Computed values

| Formula | Symmetry | Case | Method | Remark | Result | observed |
|---|---|---|---|---|---|---|
| 1T-TiS2 | P-3m1 | neutral Ti interstitial, under +1.5% of biaxial strain in the (0001) plane, 27-atom cell, Ti-rich | PBE+D3(BJ) | - | energy of formation -3.0 eV | - |
| magnesium metasilicate (MgSiO3) | C2/m, no. 12 | - | GGA-PBEsol | - | static relative permittivity 12 | MgSiO3 (enstatite, Pbca): static permittivity = 8 (typical rounded value, at MHz to GHz) |
| LaLuB8 | Pmc2_1, no. 26 | - | MACE-MPA-0 (machine-learned potential) | - | bulk elastic modulus 185 GPa | - |
| ordered MgTe0.25Se0.75 | P-43m, no. 215 | neutral point defect Mg_i, 32 atoms per supercell | r²SCAN | - | max. displacement of host atoms 0.825 Å | - |
| TiTa5C6 | Cmmm, no. 65 | point defect Ge_C (site 1 of 4), 16.7% Ge doping | GGA-PBEsol | - | D(E) averaged from about 0.4 eV below to about 0.4 eV above EF 0.327 states/eV per atom | - |
| CoMo3B3 | Cmcm, no. 63 | - | GGA-PBEsol | - | volume 10 Å^3/atom | - |
| defect stannite zinc indium selenide | - | - | PET-OMat-S (machine-learned potential) | - | volume 29 Å^3/atom | ZnIn2Se4 (I-4): volume = 26.60 Å³/atom (diffraction) |
| ordered BaHf0.5Zr0.5O3 | P4/mmm, no. 123 | neutral point defect V_Hf, 40 atoms per supercell | GGA-PBEsol | doubtful: the moment doesn't fit the electron count, so bands are partly filled on this k-mesh | total spin moment ms of the cell 3.771 μ_B; largest single-site spin moment (m_max) 0.382 μ_B | - |